When NaSi6 (Cmcm) is calculated with MACE-MPA-0 (machine-learned potential) (remark: doubtful: it relaxed to a cell whose proportions differ from the given one's by over 8%), the bulk modulus B0 is 65 GPa. Experiment gives it a bulk modulus of 87 GPa (powder, synchrotron X-ray diffraction in a diamond anvil cell).

When a (001)-oriented surface of TiNbAu (P4/nmm) (thickness t = 9.2 Å) is calculated with LDA, the theoretical Eg is 0.0 eV.

When a neutral silver antisite on the cobalt site in CoAgCu3 (I4mm) (relative to the pure elements, supercell of 25 atoms) is calculated with r²SCAN (remark: doubtful: the cells may be in different spin or electronic states, so their differences needn't come from the stated change), the energy of formation is 0.2 eV.

We ran r2SCAN+rVV10 on a (10-10)-oriented surface of CdCo2F6 (P-31m) (thickness t = 9.0 Å) and found that its maximum atom-resolved spin moment is 2.694 Bohr magnetons.

We ran GGA-PBEsol on the neutral sulfur vacancy in In2CuMnS4 (I-42m) (32-atom supercell) and found that its density of electronic states g(E) within roughly 0.4 eV on either side of the Fermi level is 0.287 states/eV per atom, its spin polarization ratio near the Fermi energy is -45.34 %, its total spin moment ms of the cell is 17.57 Bohr magnetons and its maximum atom-resolved spin moment is 3.977 Bohr magnetons.

We ran HISS on the (10-10) surface of Ag5Se (P-62m) (8.7 Å film) (remark: doubtful) and found that its density of electronic states g(E) within roughly 0.2 eV on either side of the Fermi level is 0.195 states/eV per atom.

When a (100)-oriented surface of Y4AsTe3 (I4/mmm) (thickness t = 15.0 Å) is calculated with N12, the work function Φ is 2.8 eV.

When ordered HgSn0.5Ge0.5As0.5P1.5 (P1) is calculated with GGA-PBEsol, the ΔEf is 0.0 eV atom⁻¹.